ZrMoS4 (space group P-6m2), -1.5% uniaxial strain along [11-20] by PBE+D3(BJ) => cell parameter along the c axis 12.03 Å, density 4.555 g/cm^3, mean nearest-neighbor separation 2.475 Å, minimum first-shell coordination distance d_min of Zr 2.516 Å, longest Zr–X distance (X = first-shell neighbor) 2.523 Å, average transverse strain 0.380 %
MnFeAl2 (space group P4/mmm), -1.5% uniaxial strain along [100] by DFT (PBEsol) => cell parameter along the c axis 5.979 Å, density 5.670 g/cm^3, mean nearest-neighbor separation 2.474 Å, minimum first-shell coordination distance d_min of Mn 2.568 Å, longest Mn–X distance (X = first-shell neighbor) 2.989 Å, average transverse strain 0.485 %
InScO3 (space group R3c, rhombohedral), +1% equibiaxial strain in (10-10) by DFT (PBEsol) => cell parameter along the c axis 14.56 Å, density 5.622 g/cm^3, mean nearest-neighbor separation 2.075 Å, minimum first-shell coordination distance d_min of In 2.130 Å, longest In–X distance (X = first-shell neighbor) 2.285 Å, perpendicular strain ε_⊥ along the (10-10) normal -0.910 %
MgTl3 (space group P63/mmc, hexagonal), +1.5% uniaxial deformation along [11-20] by DFT-LDA => cell parameter along the c axis 5.353 Å, density 10.50 g/cm^3, mean nearest-neighbor separation 3.253 Å, minimum first-shell coordination distance d_min of Mg 3.257 Å, longest Mg–X distance (X = first-shell neighbor) 3.351 Å, average transverse strain -0.724 %
Y2PCl3 (space group P4/mmm, tetragonal), +1.5% equibiaxial strain in (100) by DFT (PBEsol) => cell parameter along the c axis 5.309 Å, density 3.253 g/cm^3, mean nearest-neighbor separation 2.679 Å, minimum first-shell coordination distance d_min of Y 2.655 Å, longest Y–X distance (X = first-shell neighbor) 2.777 Å, perpendicular strain ε_⊥ along the (100) normal -0.271 %
BiGe2SbTe5 (space group P3m1, trigonal) by r2SCAN+rVV10 (remark: doubtful: two programs disagree under rev-vdW-DF2) => cell parameter along the c axis 17.37 Å
NiCo3Si8 (space group R-3m, rhombohedral), -1% uniaxial deformation along [11-20] by DFT (PBE) => cell parameter along the c axis 37.34 Å, density 4.953 g/cm^3, mean nearest-neighbor separation 2.301 Å, minimum first-shell coordination distance d_min of Ni 2.331 Å, longest Ni–X distance (X = first-shell neighbor) 2.384 Å, average transverse strain 0.329 %
ordered Cd0.2Zn0.8Se (space group I-4m2, tetragonal), -1% equibiaxial strain in (100) by DFT (PBEsol) => cell parameter along the c axis 28.49 Å, density 5.499 g/cm^3, mean nearest-neighbor separation 2.452 Å, minimum first-shell coordination distance d_min of Se 2.430 Å, longest Se–X distance (X = first-shell neighbor) 2.605 Å, perpendicular strain ε_⊥ along the (100) normal 0.848 %
ordered In0.5Ga0.5P (space group P3m1, trigonal), -1.5% equibiaxial strain in (10-10) by DFT (PBE) => cell parameter along the c axis 19.62 Å, density 4.421 g/cm^3, mean nearest-neighbor separation 2.421 Å, minimum first-shell coordination distance d_min of In 2.509 Å, longest In–X distance (X = first-shell neighbor) 2.549 Å, perpendicular strain ε_⊥ along the (10-10) normal 1.011 %
CuO (space group P42/mmc, tetragonal), -2% uniaxial deformation along [100] by DFT (PBE) => cell parameter along the c axis 5.190 Å, density 5.932 g/cm^3, mean nearest-neighbor separation 1.952 Å, minimum first-shell coordination distance d_min of O 1.948 Å, longest O–X distance (X = first-shell neighbor) 1.966 Å, average transverse strain 0.509 % [measured: unstrained CuO (monoclinic, C2/c): density = 6.4 g/cm³ (298 K)]
NbP (space group I41md, tetragonal), -1.6% equibiaxial strain in (100) by DFT (PBEsol) => cell parameter along the c axis 11.11 Å, density 6.737 g/cm^3, mean nearest-neighbor separation 2.502 Å, minimum first-shell coordination distance d_min of Nb 2.493 Å, longest Nb–X distance (X = first-shell neighbor) 2.514 Å, perpendicular strain ε_⊥ along the (100) normal 1.442 % [measured: unstrained NbP (tetragonal, I41md): density = 6.5 g/cm³ (298 K); unstrained NbP (β, I41md): a = 3.34, c = 11.408 Å]
NbZr2HfO8 (space group P-4m2, tetragonal), +1% uniaxial deformation along [100] by DFT (PBEsol) => cell parameter along the c axis 10.21 Å, density 7.420 g/cm^3, mean nearest-neighbor separation 2.062 Å, minimum first-shell coordination distance d_min of Nb 2.036 Å, longest Nb–X distance (X = first-shell neighbor) 2.052 Å, average transverse strain -0.318 %
yuanjiangite (SnAu), -2% uniaxial deformation along [11-20] by r2SCAN meta-GGA => cell parameter along the c axis 5.614 Å, density 11.41 g/cm^3, mean nearest-neighbor separation 2.841 Å, minimum first-shell coordination distance d_min of Au 2.807 Å, longest Au–X distance (X = first-shell neighbor) 2.880 Å, average transverse strain 0.871 % [measured: unstrained SnAu (δ, NiAs type, P63/mmc): density = 11.74 g/cm³; unstrained SnAu (δ, P63/mmc): a = 4.323, c = 5.517 Å]
Hg4S2SeTe (space group P3m1) by DFT (PBEsol) (remark: doubtful) => cell parameter along the c axis 14.19 Å
CoPt2Cu2 (space group R3m), -1.5% uniaxial strain along [11-20] by DFT (PBEsol) => cell parameter along the c axis 31.69 Å, density 14.88 g/cm^3, mean nearest-neighbor separation 2.563 Å, minimum first-shell coordination distance d_min of Pt 2.596 Å, longest Pt–X distance (X = first-shell neighbor) 2.665 Å, average transverse strain 0.457 %
ordered BaZr0.5Ti0.5O3 (space group P4/mmm, tetragonal), +1% equibiaxial strain in (100) by DFT (PBE) => cell parameter along the c axis 4.201 Å, density 5.903 g/cm^3, mean nearest-neighbor separation 2.211 Å, minimum first-shell coordination distance d_min of Ti 2.002 Å, longest Ti–X distance (X = first-shell neighbor) 2.101 Å, perpendicular strain ε_⊥ along the (100) normal -0.595 %
KHF2 (space group I4/mcm), +0.75% uniaxial strain along [100] by DFT-LDA => cell parameter along the c axis 6.494 Å, density 2.665 g/cm^3, mean nearest-neighbor separation 1.519 Å, minimum first-shell coordination distance d_min of F 1.144 Å, longest F–X distance (X = first-shell neighbor) 1.144 Å, average transverse strain -0.247 % [measured: unstrained KHF2 (F5_2 type, I4/mcm): a = 5.68, c = 6.82 Å; unstrained KHF2 (α, I4/mcm): density = 2.37 g/cm³ (relative density)]
Bi3Ga2In (space group P3m1, trigonal), +0.75% equibiaxial strain in (10-10) by DFT (PBE) => cell parameter along the c axis 11.54 Å, density 6.779 g/cm^3, mean nearest-neighbor separation 2.829 Å, minimum first-shell coordination distance d_min of Bi 2.802 Å, longest Bi–X distance (X = first-shell neighbor) 2.966 Å, perpendicular strain ε_⊥ along the (10-10) normal -0.607 %
OsNbO4 (space group Cmmm, orthorhombic), -1% uniaxial deformation along [100] by r2SCAN meta-GGA (remark: doubtful) => cell parameter along the c axis 2.918 Å
ordered HfGe0.5Si0.5O4 (space group I-4, tetragonal), +1.5% uniaxial deformation along [100] by DFT (PBEsol) => cell parameter along the c axis 10.40 Å, density 8.082 g/cm^3, mean nearest-neighbor separation 1.791 Å, minimum first-shell coordination distance d_min of Hf 2.102 Å, longest Hf–X distance (X = first-shell neighbor) 2.298 Å, average transverse strain -0.465 %
Os2LuSi2 (space group I4/mmm, tetragonal), -3% equibiaxial strain in (100) by r2SCAN meta-GGA => cell parameter along the c axis 9.185 Å, density 12.87 g/cm^3, mean nearest-neighbor separation 2.469 Å, minimum first-shell coordination distance d_min of Si 2.331 Å, longest Si–X distance (X = first-shell neighbor) 2.389 Å, perpendicular strain ε_⊥ along the (100) normal 2.713 % [measured: unstrained Os2LuSi2 (I4/mmm): a = 4.12, c = 9.573 Å]
Al2Ti5C3 (space group R-3m, rhombohedral), +1% equibiaxial strain in (10-10) by DFT (PBEsol) => cell parameter along the c axis 48.70 Å, density 4.170 g/cm^3, mean nearest-neighbor separation 2.246 Å, minimum first-shell coordination distance d_min of C 2.055 Å, longest C–X distance (X = first-shell neighbor) 2.188 Å, perpendicular strain ε_⊥ along the (10-10) normal -0.402 % [measured: unstrained Al2Ti5C3 (R-3m): a = 3.064, c = 48.23 Å (powder, X-ray diffraction)]
ordered GeS0.5Se0.5 (space group Pmn21, orthorhombic) by rev-vdW-DF2 (remark: doubtful) => cell parameter along the c axis 4.358 Å
NbTa3HfC5 (space group I4mm, tetragonal), -0.75% equibiaxial strain in (100) by DFT (PBEsol) => cell parameter along the c axis 22.18 Å, density 13.11 g/cm^3, mean nearest-neighbor separation 2.205 Å, minimum first-shell coordination distance d_min of Ta 2.186 Å, longest Ta–X distance (X = first-shell neighbor) 2.235 Å, perpendicular strain ε_⊥ along the (100) normal 0.464 %